DFT results

rVV10 run on GaIn2YO6 (P-6m2, no. 187) finished: calculated energy band gap = 1.07 eV
PET-OMAD-S (machine-learned potential) run on LiKH2S2 (P-4m2, no. 115), at 16 GPa finished: min. optical phonon freq. at Γ (imag. as negative) = -626.0 cm^-1
r2SCAN run on TiV3O8 (Cm), -3.6% biaxial strain in the (001) plane finished: net magnetic moment μ = 0.25 μB/atom
r2SCAN run on zinc-blende SiGe finished: enthalpy of formation = 0.02 eV per atom
SevenNet-l3i5 (machine-learned potential) run on Sn2PbBaO6 (P4/mmm, no. 123) finished: min. optical phonon freq. at Γ (imag. as negative) = -81.45 cm^-1
PBEsol run on epsilon-FeSi (remark: without LO-TO splitting) finished: highest optical phonon frequency at Γ = 482 cm^-1; vs lab value: highest zone-centre phonon 454 cm⁻¹ (cubic B20, single crystal, 4 K, far-infrared reflectivity)
PBEsol run on SnMg2SiN4 (I-4, no. 82), +2% biaxial strain in the (001) plane finished: strain energy per atom = 3.932 meV/atom, average of the two in-plane principal stresses (tension taken as positive) = 2.608 GPa
PET-OMat-S (machine-learned potential) run on AgLiClBr (P3m1) finished: min. optical phonon freq. at Γ (imag. as negative) = 32.36 cm^-1
MACE-MPA-0 (machine-learned potential) run on CuGaNi8La2 (P-6m2, no. 187) finished: elastic tensor component C44 = 55.75 GPa, VRH Poisson's ratio = 0.312, polycrystalline longitudinal sound velocity = 4.906 km s⁻¹, transverse wave speed c_T in a polycrystalline solid = 2.566 km s⁻¹, Debye temperature derived from elastic moduli = 347.8 K
SevenNet-0+D3(BJ) (machine-learned potential) run on PtHfS2Se2 (Pm, no. 6) (remark: without LO-TO splitting) finished: highest optical phonon frequency at Γ = 297 cm^-1
MACE-MPA-0 (machine-learned potential) run on In2CdMgSc2O8 (Pm, no. 6) finished: enthalpy of formation = -2.39 eV per atom
PET-OMat-S+D3(BJ) (machine-learned potential) run on Al3In3PAs5 (P3m1, no. 156) finished: cell volume per atom = 25.0 A^3/atom
PBE run on Sn2Hg4S5Te (P3m1, no. 156), at 0.5 GPa finished: DOS within ~0.4 eV of E_F = 0.261 states/eV per atom
r²SCAN+D3(BJ) run on TaAlBa2O6 (Fm-3m, no. 225), started as R-3 finished: bulk modulus B_0 = 182 GPa
MS2 run on antifluorite Li2S (Fm-3m), -1% biaxial strain in the (001) plane finished: cell volume per atom = 15.0 A^3/atom; vs lab value: unstrained Li2S (Fm-3m): volume 15.62 Å³/atom (diffraction)
LAK run on AlScN2 (Cm, no. 8), -1.5% uniaxial strain along [001] finished: electron effective mass m* = 0.95 m0